Computed values

- Al2ScInN4 (space group P2/m): SCAN (remark: doubtful) hole effective mass mh* harmonically averaged over directions 0.570 m0
- LaAgO2 (space group R-3m): B3LYP calculated energy gap 4.69 eV
- CaTiMoO6 (space group P312), +1% uniaxial strain along [0001]: r2SCAN meta-GGA volume per atom 12.7 A^3/atom
- zinc-blende GaP (space group F-43m, no. 216): GW (G0W0@LDA) calculated energy gap 2.34 eV; vs experiment: band gap 2.34 eV (zinc blende, 10 K)
- PrAu2Cd (space group Fm-3m), +0.75% biaxial strain in the (001) plane: r2SCAN meta-GGA (remark: not the ground state) density of states within about 0.2 eV of the Fermi energy 1.226 states/eV per atom, mean Fermi velocity ⟨vF⟩ 3.160 10⁵ m/s, near-EF spin polarization 52.44 %, maximum atom-resolved spin moment 2.012 Bohr magnetons
- B2 TaRu: r2SCAN meta-GGA volume per atom 15.8 A^3/atom; vs experiment: volume 16.19 Å³/atom (diffraction)
- Ni4Cu5Sn3 (space group P3m1, no. 156): r2SCAN meta-GGA calculated energy gap 0.00 eV
- B20 RuSi: revPBE (remark: doubtful: it includes the strain energy of another functional's geometry) formation energy per atom -0.59 eV atom⁻¹; vs experiment: RuSi (phase not stated): formation enthalpy -0.347 eV/atom (298 K)
- Ga3AlIn2N6 (space group P31m): HSE06@PBE calculated Eg^dir 2.395 eV
- Ni3Zn3Sn2 (space group Pmm2, no. 25): GGA-PBE lattice constant a 4.327 Å, b-axis lattice constant 5.713 Å, unit-cell parameter c 4.899 Å, D_calc 8.359 g/cm3, nearest-neighbor distance averaged over all atoms 2.565 Å, shortest Ni–neighbor distance in the first coordination shell 2.487 Å
- Pb2Hg2SeTe3 (space group Cm): DFT-LDA (remark: doubtful: it includes the strain energy of another functional's geometry) formation energy per atom -0.16 eV atom⁻¹
- CuO (space group P4_2/mmc, no. 131): PET-OMAD-S (machine-learned potential) volume per atom 10.7 A^3/atom; vs experiment: CuO (C2/c): volume 10.13 Å³/atom (diffraction)